DFT results

Q: What does r2SCAN+rVV10 give for Bi5Ge3Te24Y8 (Cm, no. 8)?
A: The volume is 33.5 Å³/atom.

Task: estimate the r2SCAN result for AgAu11In4Pd20Ti4 (P2/m, no. 10).
Answer: volume 16.1 Å³/atom

Task: estimate the r2SCAN+rVV10 result for Be(BH4)F (Cmc21).
Answer: volume 9.3 Å³/atom

Q: What does r2SCAN give for GeHgLi2O4 (Pmn21, no. 31)?
A: The volume is 11.8 Å³/atom.

Task: estimate the r2SCAN+rVV10 result for HgZnBeTe3 (Imm2).
Answer: volume 28.1 Å³/atom

Q: What does r2SCAN give for CuGeKS3 (P2221, no. 17)?
A: The volume is 21.3 Å³/atom.

Task: estimate the r2SCAN+U result for AgCa3CeO13V3 (P-1, no. 2).
Answer: volume 13.5 Å³/atom

Q: What does HSE06 give for AgMg6GaS8 (Cm)?
A: The volume is 22.6 Å³/atom.

Q: What does r2SCAN give for the manganese silicide Mn3Si (I4mm, no. 107)?
A: The volume is 12.6 Å³/atom.
As measured, Mn3Si (Fm-3m) has a volume of 11.67 Å³/atom (diffraction).

Q: What does r2SCAN give for ScCoSi2 (Cmcm)?
A: The volume is 13.7 Å³/atom.

Q: What does PBEsol give for Ge2ScTe2 (R-3m, no. 166)?
A: The volume is 27.5 Å³/atom.

Q: What does r2SCAN give for O5PbSi2 (P21/c, no. 14)?
A: The volume is 15.8 Å³/atom.

Task: estimate the r2SCAN result for AlO4Sb (P-421m, no. 113).
Answer: volume 10.2 Å³/atom

Q: What does r2SCAN give for Cs2BeTi3O8 (Pc)?
A: The volume is 18.2 Å³/atom.

Task: estimate the r2SCAN+rVV10 result for In4SnBi2Te (Cm).
Answer: volume 29.0 Å³/atom

Task: estimate the r2SCAN result for Sr4Co3IrO12 (Im-3m).
Answer: volume 11.6 Å³/atom